Calculated properties

Formula  Symmetry  System  Method  Remark  Theoretical energy gap [eV]  lab value
tetragonal BaCu$_2$O$_2$  I4$_1$/amd, #141  -  DFT-LDA  -  1.36  -
trigonal ordered WS$_{0.5}$Se$_{1.5}$  P3m1, #156  -  PBE0  -  1.94  -
Si  -  -  DFT (PBEsol)  -  0.47  band gap = 1.12 eV (cubic, 298 K)
ZrS3  P21/m  +2% biaxial strain in the (001) plane, other dimensions held  GFN1-xTB (tight binding)  doubtful: it relaxed to a cell whose proportions differ from the given one's by over 8%  1.10  unstrained ZrS3 (ZrSe3 type, P21/m): optical gap = 2.2 eV (optical absorption)
tetragonal Ba$_2$ZrPbO$_6$  P4/mmm, #123  -  PBE0@PBE  -  2.59  -
Ba2SnPbO6  P4/mmm  at 8 GPa  DFT (PBEsol)  -  0.00  -
PdTeSe  C2/m  +1.5% uniaxial strain along [010]  RPBE  -  0.00  -
Sb10Se3  R-3m  -  HSE03  -  0.00  -
Zr3STe5  P3m1  -3% biaxial strain in the (0001) plane, other dimensions held  DFT-LDA  -  0.00  -
rhombohedral ReLi$_2$Cl$_6$  R$\bar{3}$, #148  -  DFT (PBEsol)  not the ground state  0.84  -
orthorhombic Ta$_2$O$_5$  Pmmn, #59  -  DFT (PBE)  -  2.30  Ta2O5 (phase not stated): band gap = 4.2 eV (300 K)
zinc-blende HfC  -  -  DFT-LDA  -  0.19  -
hexagonal TaP  P$\bar{6}$m2, #187  (0001) plane strained biaxially by +2.4%  r2SCAN meta-GGA  -  0.00  unstrained TaP (I41md): band gap = 0 eV (metallic, no gap)
tetragonal Co$_6$ZnGeC$_2$  P4/mmm, #123  -  DFT-LDA  -  0.00  -
WMo2ReS8  Pmm2  -  revPBE  -  0.00  -
monoclinic KPS$_3$  C2/m, #12  -  mBJ  -  2.88  -